Simulation summary

Task: estimate the GW (G₀W₀@HSE06) result for CsBrF2 [Pnnm] (+1.5% equibiaxial strain in (010), other strain components zero).
Answer: theoretical smallest direct gap 8.237 eV

Task: estimate the HSE06 result for ordered CdS0.5Se0.25Te0.25 [I-42m].
Answer: theoretical smallest direct gap 1.571 eV

Q: What does PBEsol give for ordered Cd0.2Zn0.8O [R3m] (remark: doubtful: the gap is so narrow that the bands may be crossed or inverted)?
A: The theoretical smallest direct gap is 0.141 eV.

Task: estimate the SCAN result for gold niobium telluride (Au3NbTe4) [P-43m] (under biaxial strain of -1% in the (110) plane).
Answer: theoretical smallest direct gap 1.276 eV

Task: estimate the HSE06 result for ordered NaBr0.5Cl0.5 [Cmmm].
Answer: theoretical smallest direct gap 5.619 eV

Experiment gives SnO2 (P42/mnm) a band gap of 3.6 eV (n-type).
Q: What does QSGW give for tetragonal rutile SnO2 (under uniaxial strain of +1.2% in the [001] direction)?
A: The theoretical smallest direct gap is 3.814 eV.

Q: What does HSE06 give for RaSnF6 [R-3] (at 6 GPa)?
A: The theoretical smallest direct gap is 7.861 eV.

Q: What does revM06 give for CaZrHf2O7 [C2]?
A: The theoretical smallest direct gap is 7.865 eV.

In the lab, unstrained BaZrO3 (cubic perovskite, Pm-3m) shows a smallest direct gap of 4.86 eV (UV-visible transmittance).
Task: estimate the PBE0 result for barium zirconium oxide (BaZrO3) [I4/mcm] (applied [110]–[001] shear of +1.5%).
Answer: theoretical smallest direct gap 5.413 eV

Task: estimate the DD-RSH-CAM result for Cd2MgHg2ZnS6 [Cm] (-1% biaxial strain in the (001) plane).
Answer: theoretical smallest direct gap 2.309 eV

Q: What does r2SCAN give for scandium gold sulfide (ScAuS2) [R3m]?
A: The theoretical smallest direct gap is 1.693 eV.

Task: estimate the GFN1-xTB (tight binding) result for B2PAs [P-4m2] (+1.5% shear strain between [100] and [001]).
Answer: theoretical smallest direct gap 1.554 eV

In the lab, BaCu2S2 (α, Pnma) shows a band gap of 2.3 eV.
Q: What does DD-RSH-CAM give for barium copper sulfide (BaCu2S2) [P-3m1]?
A: The theoretical smallest direct gap is 2.579 eV.

Task: estimate the HSE06 result for ordered TiRhAs0.5P0.5 [P-4m2] (using the Zr2Rh2AsP cell parameters).
Answer: theoretical smallest direct gap 1.570 eV

Q: What does LDA give for ordered In0.5Ga0.5S0.5Se0.5 [P3m1] (under biaxial strain of -0.75% in the (0001) plane)?
A: The theoretical smallest direct gap is 0.502 eV.

Task: estimate the HSE06 result for Pb6HgTe7 [I4/mmm].
Answer: theoretical smallest direct gap 0.849 eV

Task: estimate the GW (G₀W₀@r2SCAN) result for rubidium aluminum hydride (Rb2AlH5) [P4/mmm].
Answer: theoretical smallest direct gap 5.100 eV

Task: estimate the M11-L result for BeZn2S2Se [P3m1].
Answer: theoretical smallest direct gap 2.210 eV

Q: What does r2SCAN+D3(BJ)-ATM give for Ba4SiGeS4Se4 [Pm] (+1.5% uniaxial strain along [010])?
A: The theoretical smallest direct gap is 2.613 eV.

Q: What does HSE06 give for ordered Si0.5Sn0.5 [P-6m2] (under biaxial strain of -2% in the (0001) plane)?
A: The theoretical smallest direct gap is 1.015 eV.

Q: What does PBEsol give for magnesium sulfide (MgS) [P63/mmc] (using the MgSe cell parameters)?
A: The theoretical smallest direct gap is 2.468 eV.

Q: What does HSE12 give for BaZrP2O8 [P-3m1]?
A: The theoretical smallest direct gap is 6.407 eV.

Experiment gives CdO (rocksalt, Fm-3m) at ambient pressure a smallest direct gap of 2.35 eV (direct optical gap).
Task: estimate the TPSSh result for CdO [F-43m] (at 6 GPa).
Answer: theoretical smallest direct gap 0.460 eV

Measurements on unstrained Bi2O3 (β, tetragonal, P-421c) find a band gap of 2.58 eV.
Q: What does r2SCAN give for HP-Bi2O3 (under biaxial strain of -1.6% in the (0001) plane)?
A: The theoretical smallest direct gap is 2.100 eV.

Task: estimate the HSE12 result for GaGe2P [I-42d].
Answer: theoretical smallest direct gap 1.418 eV

In the lab, unstrained CdTe (cubic, F-43m) shows a band gap of 1.44 eV (direct).
Q: What does HLE16 give for cinnabar-type CdTe (under biaxial strain of -1.2% in the (10-10) plane)?
A: The theoretical smallest direct gap is 0.911 eV.

Task: estimate the r2SCAN50 result for barium zinc oxide (Ba2ZnO3) [Pnma].
Answer: theoretical smallest direct gap 7.350 eV

Q: What does WC give for ordered Cs0.75Rb0.25I [Cmmm]?
A: The theoretical smallest direct gap is 3.862 eV.

Task: estimate the HSE06 result for Sr2SeS2 [C2/m] (on the lattice of Ba2SeS2).
Answer: theoretical smallest direct gap 2.288 eV

Q: What does HSE06 give for AlB2N3 [I-4m2] (at 6 gigapascals)?
A: The theoretical smallest direct gap is 5.078 eV.

Task: estimate the mBEEF result for Na3Ca3P2Sb [P-62m].
Answer: theoretical smallest direct gap 1.261 eV

Task: estimate the HSEsol result for BaSr2S3 [Immm].
Answer: theoretical smallest direct gap 3.305 eV, harmonic mean of the directional hole effective masses 0.521 mₑ, arithmetic mean of the Voigt and Reuss shear moduli 32.16 GPa, isotropic Young's modulus in the Voigt–Reuss–Hill (VRH) scheme 80.01 GPa, Voigt-Reuss-Hill Poisson ratio ν_VRH 0.244 and polycrystalline longitudinal elastic wave velocity vl 4.886 km s⁻¹